{"formula": "Cr₄NiGaS₈", "sg": "I-4m2, no. 119", "case": "neutral S vacancy (next to 3 Cr and 1 Ga), calculated in a cell of 28 atoms", "xc": "PBEsol", "density of electronic states g(E) within roughly 0.4 eV on either side of the Fermi level [states/eV per atom]": 0.420, "near-EF spin polarization [%]": 56.35, "net spin magnetic moment per cell [μB]": 21.52, "largest atomic spin magnetic moment [μB]": 2.669}
{"formula": "Y₂Ru₂O₇", "sg": "Fd-3m, no. 227", "xc": "PBEsol", "density of electronic states g(E) within roughly 0.4 eV on either side of the Fermi level [states/eV per atom]": 0.704, "near-EF spin polarization [%]": -11.88, "largest atomic spin magnetic moment [μB]": 0.257, "measured": "ordered moment = 1.36 μB (cubic pyrochlore, for Ru, neutron powder diffraction)"}
{"formula": "Sn₃Te₄", "sg": "R-3m, no. 166", "case": "neutral antisite Te on the Sn sublattice (site 2 of 2), calculated in a cell of 28 atoms", "xc": "rVV10", "density of electronic states g(E) within roughly 0.4 eV on either side of the Fermi level [states/eV per atom]": 0.513}
{"formula": "Zr₃NbC₂N₂", "sg": "R-3m, no. 166", "case": "W dopant on a Nb site, 1/4 substitution", "xc": "r2SCAN-L", "density of electronic states g(E) within roughly 0.4 eV on either side of the Fermi level [states/eV per atom]": 0.314}
{"formula": "CuZnCr₄S₈", "sg": "F222, no. 22", "case": "neutral S self-interstitial, calculated in a cell of 28 atoms", "xc": "PBEsol", "density of electronic states g(E) within roughly 0.4 eV on either side of the Fermi level [states/eV per atom]": 0.277, "near-EF spin polarization [%]": 75.85, "net spin magnetic moment per cell [μB]": 21.95, "largest atomic spin magnetic moment [μB]": 2.659}
{"formula": "Au", "sg": "Im-3m, no. 229", "case": "substitutional Re dopant, 1/32 substitution", "xc": "BEEF-vdW", "density of electronic states g(E) within roughly 0.4 eV on either side of the Fermi level [states/eV per atom]": 0.333, "near-EF spin polarization [%]": 3.17, "net spin magnetic moment per cell [μB]": 2.629, "largest atomic spin magnetic moment [μB]": 2.138}
{"formula": "Co₃Ni₅", "sg": "Cmmm, no. 65", "case": "Pt dopant on a Ni site (site 3 of 3), 1/20 substitution", "xc": "r2SCAN+rVV10", "density of electronic states g(E) within roughly 0.4 eV on either side of the Fermi level [states/eV per atom]": 0.906, "near-EF spin polarization [%]": -69.81, "net spin magnetic moment per cell [μB]": 37.04, "largest atomic spin magnetic moment [μB]": 2.031}
{"formula": "Y5ScIn2N2", "sg": "I4/mmm", "xc": "r2SCAN", "density of electronic states g(E) within roughly 0.4 eV on either side of the Fermi level [states/eV per atom]": 0.415, "alloy formation enthalpy from the Pm-3m parent compounds Sc₃InN and Y₃InN [meV atom⁻¹]": 14.41}
{"formula": "Zr₂AgIn", "sg": "I4/mmm, no. 139", "case": "neutral In vacancy, calculated in a cell of 32 atoms", "xc": "HSE06", "density of electronic states g(E) within roughly 0.4 eV on either side of the Fermi level [states/eV per atom]": 0.825}
{"formula": "Y2Pd2Pt4Si", "sg": "C2/m", "xc": "SOGGA11", "density of electronic states g(E) within roughly 0.4 eV on either side of the Fermi level [states/eV per atom]": 0.313}
{"formula": "YSi₃", "sg": "I4/mmm, no. 139", "case": "vanadium dopant on an Y site (site 2 of 2), 1/8 substitution", "xc": "v2-sregTM", "remark": "doubtful: the run may have ended in a false, metastable or unconverged electronic or spin state", "density of electronic states g(E) within roughly 0.4 eV on either side of the Fermi level [states/eV per atom]": 0.434, "near-EF spin polarization [%]": 0.42, "net spin magnetic moment per cell [μB]": 0.170, "largest atomic spin magnetic moment [μB]": 0.008}
{"formula": "Fe₇Co", "sg": "P-6m2, no. 187", "case": "Mn dopant on a Fe site (site 2 of 4), 14.3% Mn doping", "xc": "r2SCAN+rVV10", "remark": "doubtful: the cells may be in different spin or electronic states, so their differences needn't come from the stated change", "density of electronic states g(E) within roughly 0.4 eV on either side of the Fermi level [states/eV per atom]": 1.284}